Computed values

With MS-B86bl, we obtain for Fe3Ir4Cu (P4/mmm, #123) (remark: not the ground state) a calculated band gap of 0.00 eV.
With DD-PBE0, we obtain for Li2Lu2Pd2SiGe (R3m, #160) (superlattice, 2/2 stacking) a calculated band gap of 0.55 eV.
With GGA-PBEsol, we obtain for K6OSeS (P3m1, #156) (superlattice, 1/1 stacking) a calculated band gap of 1.77 eV.
Calculations on Mg3ZnSe2S2 (Pm, #6) (superlattice, 2/2 stacking) with evGW@r²SCAN yield a calculated band gap of 4.43 eV.
With TM, we obtain for RbHTe (P21/m) a calculated band gap of 2.47 eV.
Calculations on PdSeS (P212121) with vdW-DF3-opt2 yield a calculated band gap of 0.00 eV. Measurements on PdSeS (alloy, Pbca) find a band gap of 0.65 eV.
Calculations on Ni2GaSnAl (P2/m) (1 + 1 superlattice) with HSE06 yield a calculated band gap of 0.00 eV.
With HSE06, we obtain for Y2Fe2In (Cmmm, #65) a calculated band gap of 0.00 eV.
Calculations on SrCaIr2O6 (C2/m) (2 + 2 superlattice) with HSEsol yield a calculated band gap of 0.00 eV.
With N12-SX, we obtain for SrCaAu2Bi2 (P3m1, #156) (superlattice, 2/2 stacking) a calculated band gap of 0.00 eV.
Calculations on Mg2PtCu3 (R-3m, #166) with HSE06 yield a calculated band gap of 0.00 eV.
With vdW-DF-cx, we obtain for VCoIrSi3 (R3m, #160) (superlattice, 1/1 stacking) a calculated band gap of 0.00 eV.
With PBEsol+DMFT, we obtain for D022 NbAl3 (I4/mmm) a calculated band gap of 0.00 eV. As measured, NbAl3 (tI8 (Al3Ti type), I4/mmm) has a band gap of 0 eV (a metal, no gap).
Calculations on monoclinic Cu2SiS3 with HSE06 yield a calculated band gap of 2.44 eV. Measurements on it find a band gap of 2.56 eV (powder).
With HSE06+D3(BJ), we obtain for TaNbS4 (P3m1, #156) (superlattice, 4/4 stacking) a calculated band gap of 0.00 eV.
With HSEsol, we obtain for Mg2HgAs2 (P3m1) a calculated band gap of 0.39 eV.
With HSE06, we obtain for Mn3Fe3Co2 (Pmm2, #25) (superlattice, 1/1 stacking) a calculated band gap of 0.00 eV.
Calculations on MnCr (P4/nmm) (4 + 4 superlattice) with BEEF-vdW yield a calculated band gap of 0.00 eV.
With evGW@r²SCAN, we obtain for NaNbO3 (Pm-3m, #221) a calculated band gap of 3.41 eV. In experiments on it, the optical gap is 3.29 eV (cubic, powder, polymerised gel synthesis, UV-visible absorption).
Calculations on YPdAsP (P4/nmm, #129) with MS1 yield a calculated band gap of 0.00 eV.
Calculations on CaMgSn2O6 (C2/m, #12) (superlattice, 2/2 stacking) with r²SCAN yield a calculated band gap of 2.94 eV.
With HSE06, we obtain for MoBO4 (I-4, #82) a calculated band gap of 2.11 eV.
Calculations on K2AgF5 (P4/mmm) with GGA-PBEsol yield a calculated band gap of 0.00 eV.
Calculations on CaTlSeBr (R3m, #160) with r²SCAN+rVV10 yield a calculated band gap of 2.58 eV.